DFT results

Q: What does LDA give for a Hg atom occupying a Ga lattice site (site 2 of 3) in ordered In0.25Ga0.75Sb (space group R3m) (1/12 substitution)?
A: The substitutional energy is 0.6 eV.

Task: estimate the PBE result for Zr4Lu3LaO14 (space group R-3m) (remark: doubtful: it includes the strain energy of another functional's geometry).
Answer: heat of formation -3.4 eV/atom

Task: estimate the PBEsol result for neutral antisite Ca on the Li sublattice (next to 3 Li and 3 Si) in MgCaLi4Si2 (space group R3m) (32-atom host supercell, chemical potentials taken from the elemental phases).
Answer: E_form 0.2 eV

Q: What does rev-vdW-DF2 give for a sheet of Fe2PBr (space group P4mm) (2 layers)?
A: The net magnetic moment μ is 1.1 μB/atom.

Task: estimate the HSE06@PBE result for cinnabar HgTe.
Answer: calculated band gap 0.7 eV
In the lab, HgTe (F-43m) shows a band gap of 0 eV (a semimetal, at an unstated temperature).

Task: estimate the PBE+D3 result for a Zn atom occupying an Al lattice site in AlBN2 (space group P-4m2) (1/8 substitution) (remark: doubtful).
Answer: net magnetic moment of the simulation cell (spin only) 0.993 μ_B

Q: What does GFN1-xTB (tight binding) give for PtNbSSe3 (space group P3m1)?
A: The density of electronic states g(E) within roughly 0.4 eV on either side of the Fermi level is 1.000 states/eV per atom.

Q: What does PBEsol give for a Sc atom occupying a Hf lattice site (site 2 of 3) in ZrHf5 (space group P-6m2) (1/20 substitution)?
A: The density of electronic states g(E) within roughly 0.4 eV on either side of the Fermi level is 0.886 states/eV per atom.

Q: What does PBE give for AlAuLaMg (space group F-43m)?
A: The unit-cell parameter a is 7.194 angstrom.

Task: estimate the PBEsol result for a Fe atom occupying a Co lattice site (site 1 of 4) in CoRu (space group P3m1) (x_Fe = 25%).
Answer: unit-cell parameter a 2.610 angstrom, c lattice constant 16.13 angstrom, ⟨d_NN⟩ (dopant site, 12-fold coordination) 2.554 angstrom and relative variation of the volume per atom -0.324 %

Q: What does PET-MAD-S 1.6 (machine-learned potential) give for the (11-20) GaIn2P2Sb surface (space group P3m1) (8.5 Å thick layer)?
A: The surface energy σ is 0.5 J/m².

Q: What does AM05 give for La4SeSO12 (space group C2) (remark: doubtful)?
A: The harmonic average of the effective mass of holes over crystal directions is 3.443 mₑ.